DFT results

Calculations on ZrMo₂CN₂ in Imm2 with PBEsol yield a volume of 11 Å³/atom.

With PBEsol, we obtain for TiSi₂C₃ in P3m1 a volume of 11 Å³/atom.

Calculations on chalcopyrite zinc germanium diphosphide (-0.5% biaxial strain in the (001) plane) with PET-OMat-S+D3(BJ) (machine-learned potential) yield a volume of 20 Å³/atom. Experimentally, unstrained ZnGeP2 (I-42d) has a volume of 20.05 Å³/atom (diffraction).

With r2SCAN+D3(BJ)-ATM, we obtain for NaBC in P6₃/mmc (+3% biaxial strain in the (0001) plane) a volume of 10 Å³/atom.

With r2SCAN+SOC, we obtain for Pd3Cu in Pmmm a volume of 14 Å³/atom.

With optPBE-vdW, we obtain for NaSc2BiO6 in R3 a volume of 13 Å³/atom.

With Stillinger-Weber (force field), we obtain for ordered Zn₀.₅Hg₀.₅S in Pmn2₁ a volume of 25 Å³/atom.

Calculations on YAuSn in P6₃mc with HISS+SOC yield a volume of 23 Å³/atom. As measured, YAuSn (P63mc) has a volume of 22.87 Å³/atom (diffraction).

With r2SCAN, we obtain for AuSn in I4/mmm a volume of 23 Å³/atom. Measurements on AuSn (P63/mmc) find a volume of 22.35 Å³/atom (diffraction).

Calculations on zinc-blende indium mononitride (at 5 GPa) with r2SCANh yield a volume of 15 Å³/atom. Experimentally, InN (P63mc) at ambient pressure has a volume of 15.39 Å³/atom (diffraction).

With PET-OMAD-S (machine-learned potential), we obtain for ordered Sc₀.₅In₀.₅N in Pmmn a volume of 12 Å³/atom.

With PBEsol, we obtain for ordered Ba₀.₅Ca₀.₅Mg₂SbBi in Cm a volume of 31 Å³/atom.